Formula; Space group; experiment; Method; Remark; Result
wurtzite gallium antimonide; P6_3mc; GaSb (F-43m): highest zone-centre phonon 226 cm⁻¹ (by Raman scattering, on a bulk sample); PBEsol; without LO-TO splitting; ω_max(Γ) 221 1/cm
C2NbSi; P-4m2; -; SevenNet-0 (machine-learned potential); -; "isotropic shear modulus μ (Hill approximation) 49.91 GPa; E_VRH 135.7 GPa; elastic tensor component C11 277.9 GPa; elastic tensor component C12 80.04 GPa; elastic tensor component C13 135.6 GPa; elastic tensor component C33 196.3 GPa"
Al2InN3; P-3m1; -; PBEsol; -; static dielectric constant κ 25
MgO2Zn; R-3m; -; PET-OMAD-S (machine-learned potential); -; mean atomic volume 10 Å3/atom